KAuF4 (I4/mcm) was studied in DFT-PBE, where its ρ equals 4.642 g/cm³, its average nearest-neighbor distance ⟨d<sub>NN</sub>⟩ equals 2.097 Å, its cell parameter a equals 6.229 Å, its unit-cell edge length c equals 11.51 Å and its mean distance between the potassium site and the 8 closest atoms equals 2.785 Å. Experiment gives it a density of 5.07 g/cm³ (KBrF4 type, powder, X-ray density) and a = 5.99, c = 11.38 Å (powder diffraction). Within DFT-r2SCAN, ruthenium monosilicide (RuSi) (F-43m, no. 216) is found to have a ρ of 5.810 g/cm³, an average nearest-neighbor distance ⟨d<sub>NN</sub>⟩ of 2.289 Å, a cell parameter a of 5.285 Å and a shortest Ru–X distance (X any atom) of 2.289 Å. In experiments on RuSi (cubic), the density is 8.3 g/cm³ (from unit cell size, the other of two cubic modifications, X-ray powder diffraction). Within rVV10, Sn<sub>2</sub>TeSe (Pmc2<sub>1</sub>, no. 26) is found to have a ρ of 5.821 g/cm³, an average nearest-neighbor distance ⟨d<sub>NN</sub>⟩ of 2.869 Å, a cell parameter a of 4.391 Å, a lattice parameter b of 4.733 Å, a unit-cell edge length c of 12.19 Å and a mean distance between the tin site and the 3 closest atoms of 2.940 Å. Within DFT-PBE, AgLi<sub>2</sub>H<sub>3</sub> (C2/m, no. 12) is found to have a ρ of 3.805 g/cm³, an average nearest-neighbor distance ⟨d<sub>NN</sub>⟩ of 2.060 Å, a cell parameter a of 5.123 Å, a lattice parameter b of 8.839 Å, a unit-cell edge length c of 5.110 Å and an angle β between the conventional lattice vectors a and c of 109.7 °. Zn3H4O5 (P-3m1) was studied in rev-vdW-DF2, where its ρ equals 4.520 g/cm³, its average nearest-neighbor distance ⟨d<sub>NN</sub>⟩ equals 1.361 Å, its cell parameter a equals 3.165 Å and its mean distance between the zinc site and the 6 closest atoms equals 2.137 Å. Within DFT-PBEsol, CaIrSi3 (I4mm) is found to have a ρ of 6.134 g/cm³, an average nearest-neighbor distance ⟨d<sub>NN</sub>⟩ of 2.497 Å, a cell parameter a of 4.171 Å, a unit-cell edge length c of 9.849 Å and a mean distance between the calcium site and the 17 closest atoms of 3.222 Å. As measured, CaIrSi3 (I4mm) has a = 4.196 Å (298 K, powder X-ray diffraction). TiSSe (P63mc) was studied in PBE+D3(BJ), where its ρ equals 4.463 g/cm³, its average nearest-neighbor distance ⟨d<sub>NN</sub>⟩ equals 2.468 Å, its cell parameter a equals 3.380 Å, its unit-cell edge length c equals 11.96 Å and its mean distance between the titanium site and the 6 closest atoms equals 2.495 Å. BiAgCs<sub>2</sub>F<sub>6</sub> (Fm-3m, no. 225) was studied in DFT-PBEsol, where its ρ equals 5.726 g/cm³, its average nearest-neighbor distance ⟨d<sub>NN</sub>⟩ equals 2.476 Å, its cell parameter a equals 9.314 Å and its mean distance between the silver site and the 6 closest atoms equals 2.404 Å. Within DFT-PBE, Al<sub>2</sub>InBN<sub>4</sub> (Pm, no. 6) is found to have a ρ of 4.575 g/cm³, an average nearest-neighbor distance ⟨d<sub>NN</sub>⟩ of 1.764 Å, a cell parameter a of 5.045 Å, a lattice parameter b of 3.132 Å, a unit-cell edge length c of 5.414 Å and an angle β between the conventional lattice vectors a and c of 91.55 °. Fe<sub>4</sub>NiCo<sub>3</sub> (Im-3m, no. 229) (-4.5% uniaxial strain along [001]) was studied in DFT-PBE, where its ρ equals 8.331 g/cm³, its average nearest-neighbor distance ⟨d<sub>NN</sub>⟩ equals 2.460 Å, its minimum first-shell coordination distance d<sub>min</sub> of Co equals 2.460 Å, its maximum first-shell bond length around cobalt equals 2.460 Å and its average Poisson strain equals 1.942 %. TiSi2C3 (P3m1) was studied in rev-vdW-DF2, where its ρ equals 3.560 g/cm³, its average nearest-neighbor distance ⟨d<sub>NN</sub>⟩ equals 1.853 Å, its cell parameter a equals 2.836 Å, its unit-cell edge length c equals 9.382 Å and its average distance from the Ti site to its first coordination shell equals 2.129 Å. Within DFT-PBEsol, WC-type hafnium nitride is found to have a ρ of 13.63 g/cm³, an average nearest-neighbor distance ⟨d<sub>NN</sub>⟩ of 2.282 Å, a cell parameter a of 3.066 Å, a unit-cell edge length c of 2.879 Å and a shortest Hf–X distance (X any atom) of 2.282 Å. In the lab, HfN (cubic, Fm-3m) shows a density of 13.84 g/cm³ (theoretical). Within DFT-PBE, GaAuSeTe (P4/mmm, no. 123) is found to have a ρ of 8.537 g/cm³, an average nearest-neighbor distance ⟨d<sub>NN</sub>⟩ of 2.829 Å, a cell parameter a of 4.034 Å, a unit-cell edge length c of 5.657 Å and a mean distance between the gold site and the 6 closest atoms of 2.844 Å. Within DFT (LDA), SnFe<sub>2</sub>PbO<sub>6</sub> (P4/mmm, no. 123) is found to have a ρ of 8.485 g/cm³, an average nearest-neighbor distance ⟨d<sub>NN</sub>⟩ of 2.013 Å, a cell parameter a of 3.745 Å, a unit-cell edge length c of 7.445 Å and a mean distance between the iron site and the 6 closest atoms of 1.871 Å. Within DFT-PBEsol, Pb<sub>2</sub>SeTe (R3m, no. 160) is found to have a ρ of 6.474 g/cm³, an average nearest-neighbor distance ⟨d<sub>NN</sub>⟩ of 2.933 Å, a cell parameter a of 4.306 Å, a unit-cell edge length c of 29.76 Å and a mean distance between the lead site and the 4 closest atoms of 3.052 Å. Nb<sub>2</sub>Hf<sub>3</sub>Te<sub>10</sub> (P-3m1, no. 164) was studied in PBE+D3(BJ), where its ρ equals 8.279 g/cm³, its average nearest-neighbor distance ⟨d<sub>NN</sub>⟩ equals 2.833 Å, its cell parameter a equals 3.759 Å, its unit-cell edge length c equals 32.74 Å and its mean distance between the niobium site and the 6 closest atoms equals 2.806 Å. Within DFT-PBE, TiSi<sub>2</sub>N<sub>4</sub> (Cc, no. 9) is found to have a ρ of 3.566 g/cm³, an average nearest-neighbor distance ⟨d<sub>NN</sub>⟩ of 1.762 Å, a cell parameter a of 6.505 Å, a lattice parameter b of 9.558 Å, a unit-cell edge length c of 5.730 Å and an angle β between the conventional lattice vectors a and c of 123.2 °. Within DFT-PBEsol, CuCs<sub>2</sub>SbBr<sub>6</sub> (P4/mmm, no. 123) is found to have a ρ of 4.788 g/cm³, an average nearest-neighbor distance ⟨d<sub>NN</sub>⟩ of 2.862 Å, a cell parameter a of 5.494 Å, a unit-cell edge length c of 10.69 Å and a mean distance between the antimony site and the 6 closest atoms of 2.761 Å. Within DFT-PBEsol, Pb<sub>2</sub>Si<sub>3</sub>CGe<sub>4</sub> (R3m, no. 160) is found to have a ρ of 5.951 g/cm³, an average nearest-neighbor distance ⟨d<sub>NN</sub>⟩ of 2.327 Å, a cell parameter a of 3.927 Å, a unit-cell edge length c of 50.21 Å and a mean distance between the lead site and the 4 closest atoms of 2.651 Å. Within DFT-r2SCAN, TiSiO4 (P21/c) is found to have a ρ of 4.288 g/cm³, an average nearest-neighbor distance ⟨d<sub>NN</sub>⟩ of 1.796 Å, a cell parameter a of 5.209 Å, a lattice parameter b of 4.388 Å, a unit-cell edge length c of 5.161 Å and an angle β between the conventional lattice vectors a and c of 113.2 °. CuPdLa<sub>4</sub>O<sub>8</sub> (C2/m, no. 12) was studied in DFT-PBE, where its ρ equals 6.548 g/cm³, its average nearest-neighbor distance ⟨d<sub>NN</sub>⟩ equals 2.161 Å, its cell parameter a equals 13.57 Å, its lattice parameter b equals 3.899 Å, its unit-cell edge length c equals 8.270 Å and its angle β between the conventional lattice vectors a and c equals 98.42 °. Hf2ZrTiSe8 (P-42m) was studied in DFT-PBEsol, where its ρ equals 6.943 g/cm³, its average nearest-neighbor distance ⟨d<sub>NN</sub>⟩ equals 2.584 Å, its cell parameter a equals 6.434 Å, its unit-cell edge length c equals 6.516 Å and its average distance from the Se site to its first coordination shell equals 2.628 Å. Ga<sub>4</sub>P<sub>3</sub>N (P-43m, no. 215) was studied in DFT-PBE, where its ρ equals 4.377 g/cm³, its average nearest-neighbor distance ⟨d<sub>NN</sub>⟩ equals 2.185 Å, its cell parameter a equals 5.270 Å and its average distance from the Ga site to its first coordination shell equals 2.083 Å. Within DFT (LDA), PbSnSi<sub>14</sub> (P-42m, no. 111) is found to have a ρ of 3.493 g/cm³, an average nearest-neighbor distance ⟨d<sub>NN</sub>⟩ of 2.384 Å, a cell parameter a of 5.550 Å, a unit-cell edge length c of 11.10 Å and a mean distance between the lead site and the 4 closest atoms of 2.553 Å.